| Formula | Symmetry | Case | experiment | Functional | Remark | Result |
|---|---|---|---|---|---|---|
| MgZnSiO4 | Imma | - | - | AK13 | - | calculated Eg (direct) 4.415 eV |
| orthorhombic B4PAs2Sb | Pmm2 | +1% (100) biaxial strain | - | HSE06 | - | calculated Eg (direct) 1.363 eV |
| tetragonal Ga2AlP2Sb | I-4m2 | - | - | evGW0@r2SCAN | - | calculated Eg (direct) 1.479 eV |
| trigonal GaAlWO6 | P-31c | - | - | HSE06 | - | calculated Eg (direct) 4.129 eV |
| monoclinic InGeI2Br | Cm | - | - | r2SCAN+rVV10+SOC | - | calculated Eg (direct) 1.502 eV |
| cubic Hf3N4 | I-43d | +3% uniaxial strain along [110], other dimensions held | unstrained Hf3N4 (I-43d): band gap = 1.8 eV (at an unstated temperature, by x-ray absorption and emission) | HSE06 | - | calculated Eg (direct) 1.934 eV; strain energy 9.465 meV atom⁻¹; applied uniaxial stress (σ > 0 for tension) 8.097 GPa |
| rhombohedral KF2 | R-3m | - | - | optPBE-vdW | - | calculated Eg (direct) 1.384 eV |
| hexagonal SnMgSe2 | P6_3mc | uniaxial strain ε = +0.8% along [1-100] | - | rSCAN | - | calculated Eg (direct) 1.799 eV |
| monoclinic K3GeSe3 | C2/m | -1.2% (010) biaxial strain | - | evGW@r2SCAN | - | calculated Eg (direct) 4.181 eV |
| LiNbO2 | P63/mmc | +0.8% biaxial strain in the (11-20) plane | - | WC | - | calculated Eg (direct) 1.557 eV |
| orthorhombic SiS2 | Ibam | -0.5% uniaxial strain along [100] | - | DD-RSH-CAM | - | calculated Eg (direct) 5.554 eV |
| InAl2As3 | I-4m2 | - | - | HSE06 | - | calculated Eg (direct) 1.905 eV |
| rhombohedral Hg3ZnS4 | R3m | - | - | r²SCAN | - | calculated Eg (direct) 0.202 eV |
| Ag2Al2STeSe2 | C2 | +1% biaxial strain in the (001) plane, other dimensions held | - | B1WC | - | calculated Eg (direct) 2.149 eV |
| InGaB2N4 | R3m | - | - | HSE06 | - | calculated Eg (direct) 1.931 eV |
| trigonal CdZn3S3Te | P3m1 | at 0.5 GPa | - | HSE06 | - | calculated Eg (direct) 1.139 eV |
| monoclinic SnSi7 | Cm | - | - | M06-2X | - | calculated Eg (direct) 2.884 eV |
| tetragonal calcium tungstate | - | at 12 GPa | - | HSE06 | - | calculated Eg (direct) 5.765 eV |
| tetragonal cadmium germanium nitride | I-4m2 | - | - | HSE06 | - | calculated Eg (direct) 1.954 eV; elastic constant C11 72.99 GPa; elastic constant C12 15.97 GPa; elastic constant C13 60.50 GPa; elastic constant C33 183.0 GPa; elastic constant C44 -29.49 GPa |
| zinc-blende GaSb | F-43m | +1.5% biaxial strain in the (110) plane | unstrained GaSb (zinc blende, F-43m): band gap = 0.73 eV (300 K, direct) | HSE06 | - | calculated Eg (direct) 0.497 eV; strain energy 4.855 meV atom⁻¹; mean in-plane stress (negative in compression) 1.765 GPa |
| cubic cadmium peroxide | Pa-3 | keeping the MgO2 lattice | - | AM05 | - | calculated Eg (direct) 1.864 eV |
| orthorhombic fluorine | Cmce | at 3 GPa | - | PBEsol+D3(BJ) | - | calculated Eg (direct) 2.246 eV |
| rhombohedral YCuSe2 | R-3m | - | - | HSE06 | - | calculated Eg (direct) 3.404 eV |
| trigonal AgRhS2 | P-3m1 | - | - | vdW-DF-cx | doubtful: the gap is so narrow that the bands may be crossed or inverted | calculated Eg (direct) 0.343 eV |
| BaAgAsO4 | Cmcm | - | - | HSE06 | - | calculated Eg (direct) 4.007 eV |
| cubic Be4Se3O | P-43m | uniaxial strain ε = +1% along [110] | - | SOGGA11-X | - | calculated Eg (direct) 4.474 eV |
| trigonal NaScSe2 | P-3m1 | - | - | PBEsol+SOC | - | calculated Eg (direct) 1.687 eV |
| monoclinic SnPtS3Se | Cm | uniaxial strain ε = +3% along [001] | - | r2SCAN+D3(BJ) | - | calculated Eg (direct) 1.210 eV |
| Pb7S2Se3Te2 | R3m | - | - | r²SCAN | - | calculated Eg (direct) 1.289 eV |
| CaLaNO | R3m | on the lattice of SrLaNO | - | PBEsol | - | calculated Eg (direct) 1.866 eV |
| rhombohedral RbBrF2 | R-3m | -2.25% (0001) biaxial strain | - | r2SCAN+D3(BJ) | - | calculated Eg (direct) 3.409 eV |
| orthorhombic ScAlN2 | Pmm2 | - | - | LDA | - | calculated Eg (direct) 0.685 eV |